Computed values

When CrZn₃Se₄ [P-43m] (spin polarization neglected) is calculated with LDA, the density of states within about 0.4 eV of the Fermi level is 1.356 states/eV per atom. We ran r²SCAN+rVV10 on Mo4Te7Se [Cm] and found that its volume is 25 Å³/atom. We ran r2SCAN on Mn₅FeCo₄ [P4/mmm] (remark: doubtful) and found that its formation energy is -0.1 eV/atom. When PbSiCSn [Pmm2] (same cell size and shape as GeSiCSn) is calculated with optB88-vdW, the density of states within about 0.2 eV of the Fermi level is 0.215 states/eV per atom. We ran PBEsol on Bi₂TeO₆ [Cmce] (uniaxial strain ε = +2% along [010]) and found that its volume is 14 Å³/atom. When strontium iron niobate (Sr₂FeNbO₆) [C2/m] (uniaxial strain ε = +1.2% along [010]) is calculated with r2SCAN (remark: not the ground state), the net magnetic moment is 0.5 μB/atom. When SrZnF₄ [Cmcm] is calculated with PBEsol, the volume is 14 Å³/atom. Experiment gives SrZnF4 (I41/a) a volume of 14.42 Å³/atom (diffraction). When tetrafluoromethane phase II (at p = 1.5 GPa) is calculated with DSH, the calculated smallest direct gap is 17.66 eV. We ran PBEsol on TiGeO₄ [I-4m2] and found that its volume is 11 Å³/atom. When silver gallium oxide (AgGaO₂) [Pna2₁] (shear strain of +5.4% between the [001] and [010] directions) is calculated with r2SCAN, the median energy of the optical transitions is 6.691 eV, the energy relative to the unstrained cell is 2.717 meV/atom and the shear stress is 1.184 GPa. We ran MGGAC on Ba2Mg4AlSn3 [P-4m2] and found that its density of states within about 0.2 eV of the Fermi level is 0.319 states/eV per atom. When RuCu₃Al₆ [P3m1] (shear strain of +2.4% between the [1-100] and [0001] directions) is calculated with r2SCAN, the density of states within about 0.2 eV of the Fermi level is 0.195 states/eV per atom, the energy relative to the unstrained cell is 2.106 meV/atom and the shear stress is 1.881 GPa. We ran r²SCAN+rVV10 on GeBi₄Se₇ [P-3m1] and found that its hole mass (harmonic mean over directions) is 0.267 m_e. When In3Au2P5 [P4/mmm] (on the lattice of In3Ga2P5) is calculated with WC+SOC, the calculated band gap is 0.0 eV. When 1T-NbS2 [P-3m1] (at 1 GPa) is calculated with PBEsol, the calculated band gap is 0.0 eV. Experiment gives NbS2 (phase not stated) at ambient pressure a band gap of 0 eV (a metal, no gap). When Ba₂CN₂H₂ [P-3m1] is calculated with PBEsol, the shear modulus (Hill average) is 9.04 GPa, the Young's modulus (Hill average) is 25.29 GPa, the elastic constant C11 is 64.74 GPa, the elastic constant C12 is 27.96 GPa and the elastic constant C13 is 29.97 GPa. When cubic double perovskite barium zinc tungstate is calculated with PBEsol, the Poisson's ratio (Hill average) is 0.309, the longitudinal speed of sound in a polycrystal is 5.394 km/s, the transverse speed of sound in a polycrystal is 2.836 km/s and the elastic Debye temperature is 399.2 K. We ran r²SCAN+SOC on TiMnRh₂ [P4/mmm] (remark: not the ground state) and found that its net magnetic moment is 1.2 μB/atom. We ran PBEsol on Li2YScTe4 [P2/m] and found that its lowest optical phonon at the zone centre (negative if imaginary) is 48.69 cm⁻¹. We ran r²SCAN+rVV10 on C₁₀H₂₂MnN₄O₁₆P₄ [P-1] and found that its lowest optical phonon at the zone centre (negative if imaginary) is 57.45 cm⁻¹. When La2Ni2In [P4/mbm] (+1.2% biaxial strain in the (100) plane) is calculated with MACE-MPA-0 (machine-learned potential), the volume is 23 Å³/atom. When Cd4Sn2S3Se3 [Cm] is calculated with r2SCAN (remark: without LO-TO splitting), the highest zone-center phonon frequency is 228 cm-1. When δ-Al₃Ni₂ is calculated with optB88-vdW+SOC, the density of states within about 0.2 eV of the Fermi level is 0.263 states/eV per atom. We ran PBEsol on Pt₂CoAl₂ [I4/mmm] (same cell size and shape as Ru₂CoAl₂) and found that its density of states within about 0.2 eV of the Fermi level is 0.927 states/eV per atom, its spin polarisation near the Fermi level is -68.55 % and its largest spin moment on one atom is 1.557 μB.